Simulation summary

crystal & symmetry & case & experiment & functional & mean atomic volume [Å3/atom] \\
\hline
ThSi & P63/mmc & +1.5% uniaxial strain along [0001] & unstrained ThSi (Pnma): volume = 24.08 Å³/atom (diffraction) & LDA & 32.5 \\
BiZr & P6$_3$/mmc & - & BiZr (Cmcm): volume = 24.80 Å³/atom (293 K, diffraction) & PBEsol & 25.9 \\
MgZnCu & Imma & - & - & PBE+D3(BJ) & 14.7 \\
AlCuRuW & Pmmm & - & - & r2SCAN & 13.9 \\
zinc-blende gallium phosphide & F$\bar{4}$3m & - & volume = 20.24 Å³/atom (diffraction) & r2SCAN+D4 & 20.0 \\
ordered W$_{0.5}$Mo$_{0.5}$S$_2$ & P$\bar{6}$m2 & ε$_{biax}$ = +2% in the (0001) plane & - & rev-vdW-DF2 & 18.7 \\
ordered Ta$_{0.5}$Nb$_{0.5}$Al$_3$ & P4/mmm & - & - & PBEsol & 15.6 \\
SrCa2Pd3O6 & Cmmm & - & - & PBE & 13.5 \\
PbZn2PAs & P4mm & - & - & PBE & 24.2 \\
wurtzite copper(I) chloride & P6$_3$mc & -2% axial strain in the [11$\bar{2}$0] direction & unstrained CuCl (P63mc): volume = 21.25 Å³/atom (diffraction) & GFN1-xTB (tight binding) & 20.8 \\
PdPtSe$_4$ & P2$_1$/c & +1% axial strain in the [001] direction & - & rev-vdW-DF2 & 22.3 \\
Rh2NiCu2Al5 & C2/m & -0.8% uniaxial strain along [010] & - & PBEsol & 13.7 \\
B$_6$N$_5$P & R32 & - & - & rev-vdW-DF2 & 10.3 \\
ordered KCl$_{0.5}$Br$_{0.5}$ & R$\bar{3}$m & ε$_{biax}$ = -0.8% in the (0001) plane & - & MACE-MPA-0 (machine-learned potential) & 34.8 \\
Tl2LiInCl6 & P-3m1 & at 4 GPa & - & PBE & 23.6 \\
nickel monosilicide (NiSi) & Pmmn & -3% axial strain in the [001] direction & unstrained NiSi (Pnma): volume = 12.09 Å³/atom (diffraction) & MS2 & 11.1 \\